At the HSE06 level, YIn2S3 in P-3m1, no. 164 shows a bulk elastic modulus of 48 GPa.
At the HSE06 level, KYS2 in P-3m1 shows a calculated VBM–CBM gap of 3.41 eV. Experimentally, KYS2 (R-3m) has a band gap of 4.01 eV (doped, band edge in photoluminescence excitation).
At the PBEsol level, K2TlVSe4 in I-42m, no. 121 (at 1 GPa) shows a wavenumber of the lowest-lying optical phonon at the Brillouin zone centre (negative if imaginary) of 43.61 cm⁻¹.
At the mBEEF level, Al4NPAs2 in P-42m shows an atomic volume of 18.3 Å3/atom.
According to r2SCAN, ZrTiAs2O in C2/m, no. 12 has an enthalpy of formation of -1.62 eV atom⁻¹.
According to PBEsol, Ti2V3Mn in R-3m, no. 166 has an elastic tensor component C33 of 262.1 GPa, an elastic tensor component C44 of 50.11 GPa, a Poisson's ratio (Hill) of 0.373, a polycrystalline longitudinal sound velocity of 6.383 km/s, an aggregate shear-wave velocity VS of 2.874 km/s and a θD from elastic constants of 402.2 K.
At the r2SCAN level, WTaGeSi3 in Amm2, no. 38 shows a density of 10.07 g/cm^3, an average nearest-neighbour interatomic distance of 2.650 Å, a cell parameter a of 4.623 Å, a b-axis length of 4.626 Å, a lattice parameter c of 8.044 Å and a mean distance between the tantalum site and the 10 closest atoms of 2.670 Å.
At the MS0 level, Mg3Cd3S4Te2 in P3m1, no. 156 shows an atomic volume of 27.6 Å3/atom.
At the vdW-DF3-opt1 level, HfSeH2 in R3m, no. 160 (-1.5% equibiaxial strain in (0001)) shows a calculated Eg^dir of 0.751 eV.
At the PET-OMAD-S (machine-learned potential) level, HfZrN in Cmmm, no. 65 shows a wavenumber of the lowest-lying optical phonon at the Brillouin zone centre (negative if imaginary) of -184.8 cm⁻¹.
According to HSE06, PbSn in R-3m, no. 166 (-3% strain along the [1-100] axis, no transverse cell relaxation) has a calculated VBM–CBM gap of 0.00 eV.
According to r2SCAN, BaIr2Sb2 in I4/mmm, no. 139 has a wavenumber of the lowest-lying optical phonon at the Brillouin zone centre (negative if imaginary) of 70.29 cm⁻¹.
At the r2SCAN level, CaZrPbO5 in P-1 (+2.4% uniaxial strain along [100], other dimensions held) shows an E_strain of 5.262 meV atom⁻¹ and a uniaxial stress (+ tensile, − compressive) of 4.832 GPa.
At the r2SCAN level, MoGaN2 in P3m1 shows an enthalpy of formation of -0.25 eV atom⁻¹.
According to HISS, WMo2 in P-1 (+1.5% biaxial strain in the (010) plane) has a density of states within about 0.2 eV of the Fermi energy of 0.347 states/eV per atom, an E_strain of 12.15 meV atom⁻¹ and an average in-plane stress (σxx + σyy)/2 (tensile > 0) of 8.223 GPa.
According to r2SCAN, SrMgPtSi2 in F222, no. 22 has an atomic volume of 19.3 Å3/atom.